Simulation summary

When CHfNZr [P4/mmm, #123] is calculated with PET-OMat-S (machine-learned potential) (remark: without LO-TO splitting), the ω_max(Γ) is 540 cm⁻¹.
We ran PET-MAD-S 1.6 (machine-learned potential) on CdHg3S2Te2 [P4/mmm, #123] (remark: without LO-TO splitting) and found that its ω_max(Γ) is 183 cm⁻¹.
We ran PET-OMat-S (machine-learned potential) on HfGe4SiN8 [C2/m] (remark: without LO-TO splitting) and found that its ω_max(Γ) is 824 cm⁻¹.
When Hf2S6Zr [C2/m, #12] (-4.5% biaxial strain in the (001) plane) is calculated with PET-OMat-S+D3(BJ) (machine-learned potential) (remark: without LO-TO splitting), the ω_max(Γ) is 352 cm⁻¹.
When InSb [C2/m, #12] is calculated with r2SCAN (remark: without LO-TO splitting), the ω_max(Γ) is 77 cm⁻¹. When InSb (F-43m) is measured, the highest zone-centre phonon is 179.5 cm⁻¹ (300 K, THz-TDS and far-FTIR reflectivity).
We ran PBEsol on BaSe3 [P-42_1m, #113] (+2.25% biaxial strain in the (001) plane) (remark: without LO-TO splitting) and found that its ω_max(Γ) is 238 cm⁻¹.
We ran LDA on AlGa2N3 [P3m1, #156] (remark: without LO-TO splitting) and found that its ω_max(Γ) is 764 cm⁻¹.
When LaSi [Cmcm, #63] is calculated with PBEsol (remark: without LO-TO splitting), the ω_max(Γ) is 332 cm⁻¹.
When CoCu [R-3m, #166] is calculated with MEAM (force field) (remark: without LO-TO splitting), the ω_max(Γ) is 231 cm⁻¹.
We ran PBE+D3(BJ) on vacancy-ordered double perovskite Cs2I6Sn (remark: without LO-TO splitting) and found that its ω_max(Γ) is 151 cm⁻¹.
When SnPBr [P3m1] (on the lattice of SnAsBr) is calculated with r²SCAN+rVV10 (remark: without LO-TO splitting), the ω_max(Γ) is 301 cm⁻¹.
We ran PBEsol on ordered TaAs1.5P0.5 [Cm, #8] (-2% uniaxial strain along [001]) (remark: without LO-TO splitting) and found that its ω_max(Γ) is 354 cm⁻¹.